Simulation summary

Ag5BiF8 [C2/m] by HSE06+BSE → binding energy E_bind of the lowest momentum-direct exciton 1.142 eV
PtAg3 [Pm-3m], +2% uniaxial strain along [111] by HSEsol → volume 16.3 Å3/atom
Rh3In [P63/mmc] by PET-MAD-S 1.6 (machine-learned potential) → formation enthalpy -0.16 eV/atom
CaCdAsH [P63mc], +1% uniaxial strain along [11-20] by DFT (PBEsol) (remark: doubtful) → ε_s 16.8
fluorite-type PtSn2, +2.4% biaxial strain in the (110) plane by DFT (PBEsol) → lowest Γ-point phonon frequency excluding acoustic modes (imaginary reported as negative) 109.9 1/cm
D019 Fe3Ga [P6_3/mmc], +0.8% uniaxial strain along [0001] by DFT (PBEsol) → lowest Γ-point phonon frequency excluding acoustic modes (imaginary reported as negative) 139.6 1/cm
MgBe3Se3Te [Pmm2] by DFT (r2SCAN) → formation enthalpy -0.89 eV/atom
InAl2P2As [I-4m2], -4.5% biaxial strain in the (110) plane by evGW@r2SCAN → calculated E_g^dir 2.241 eV
KRbLaYTe4 [P2/m], +1.6% biaxial strain in the (001) plane, other dimensions held by hybrid DFT (HSE06) (remark: without LO-TO splitting) → highest optical phonon frequency at Γ 159 1/cm
MgAl2O4 spinel [Fd-3m], -1.5% uniaxial strain along [111] by DFT (r2SCAN) → lowest Γ-point phonon frequency excluding acoustic modes (imaginary reported as negative) 268.9 1/cm, Tr(κ_L)/3 at 300 K 39.67 W/mK, lattice thermal conductivity perpendicular to the c axis at 300 K 39.00 W/mK, lattice thermal conductivity in the c direction at 300 K 41.00 W/mK, isotopically pure lattice thermal conductivity κ_pure at 300 K, averaged over x, y and z 40.18 W/mK [measured: unstrained MgAl2O4 (spinel, Fd-3m): thermal conductivity 0.15 W/(cm K) (single crystal, 298 K), thermal conductivity 14.6 W/(m K) (298 K)]
scheelite LuVO4 by PET-OMAD-S (machine-learned potential) → volume 11.3 Å3/atom [measured: LuVO4 (I41/amd): volume 12.80 Å³/atom (298 K, diffraction)]
BaMgSi [P4/nmm] by vdW-DF3-opt1 (remark: doubtful: it includes the strain energy of another functional's geometry) → formation enthalpy -0.46 eV/atom
ordered Mg0.75Cd0.25O [P3m1] by hybrid DFT (HSE06) → calculated band gap E_g 2.49 eV
CuYIn [P6_3/mmc] by DFT (LDA) → volume 20.2 Å3/atom
ordered Mg0.5Cd0.5Se0.25S0.75 [Imm2] by DFT (PBEsol) → formation enthalpy -0.96 eV/atom
TaAl [Cmcm] by hybrid DFT (HSE06) → lowest Γ-point phonon frequency excluding acoustic modes (imaginary reported as negative) 59.25 1/cm